DFT results

Task: estimate the MACE-MPA-0 (machine-learned potential) result for a Va(Mg)× center (site 2 of 3) in Mg₅Zn [#123] (54-atom supercell, Zn-rich conditions).
Answer: formation energy 0.76 eV

As measured, TiRh (P4/mmm) has a volume of 14.95 Å³/atom (diffraction).
Task: estimate the r²SCAN result for TiRh [Cmcm].
Answer: volume 15.1 Å³/atom

Task: estimate the PET-OMAD-S (machine-learned potential) result for a Si(P) center (next to 1 La, 2 Sc and 3 Y) in LaY₂ScP₄ [#10] (site fraction 1/16).
Answer: substitution energy 2.30 eV

Q: What does HSE06 give for a Va(H)× center in SrPtH₄ [#71] (36-atom simulation cell)?
A: The theoretical widest gap near the Fermi level is 1.299 eV, the theoretical gap between filled and empty levels is 0.888 eV and the largest spin moment on one atom is 0.330 μB.

Q: What does HISS give for the (100) Co₂AgCu surface [#139] (7.1 Å slab) (remark: doubtful: the cells may be in different spin or electronic states, so their differences needn't come from the stated change)?
A: The net magnetic moment is 1.04 μB/atom.

As measured, SrAlSiH (P3m1) has an optical gap of 0.63 eV (at an unstated temperature, by optical absorption).
Task: estimate the HSE06 result for SrAlSiH [#156].
Answer: theoretical band gap 1.13 eV

Q: What does r²SCAN give for a Fe(Ir) center in L12 TaIr₃ (site fraction 1/24)?
A: The density of states within about 0.4 eV of the Fermi level is 0.397 states/eV per atom.

Q: What does BLYP give for a Ta(In) center in PtIn₂ [#225] (site fraction 1/16)?
A: The density of states within about 0.4 eV of the Fermi level is 0.471 states/eV per atom.

Task: estimate the HSE06 result for a (001) film of Ca4Sn2N (about 7 Å thick (on the ordered crystal's own axes)).
Answer: work function 3.29 eV

Task: estimate the r²SCAN result for a Va(Al)× center (site 1 of 2) in InAl₂BP₄ [#6] (32-atom simulation cell).
Answer: mean outward shift of the defect site's first shell of neighbours -0.264 Å and largest shift of a host atom 0.688 Å

Q: What does r2SCAN+rVV10+SOC give for the (110) Cs₂RbGaF₆ surface [#225] (6.5 Å slab)?
A: The ionization energy is 6.97 eV.

Task: estimate the r²SCAN result for a C(O) center in NaPt₃O₄ [#223] (site fraction 1/16).
Answer: density of states within about 0.4 eV of the Fermi level 0.178 states/eV per atom

Task: estimate the r²SCAN result for the (101) Fr₂PoCl₄Br₂ surface [#139] (12.4 Å slab).
Answer: ionization energy 6.60 eV

Task: estimate the r2SCAN+D3(BJ)-ATM result for a Cl(S) center (site 4 of 4) in Cd₄HgS₄Se [#1] (site fraction 1/16).
Answer: theoretical widest gap near the Fermi level 1.036 eV and theoretical gap between filled and empty levels 0.000 eV

Task: estimate the r²SCAN result for the (101) surface of Y3Ag2In [P4/mmm] (6.8 Å film).
Answer: theoretical band gap 0.00 eV

Task: estimate the r2SCAN+rVV10 result for Pb2CdS2Se [P1].
Answer: volume 26.1 Å³/atom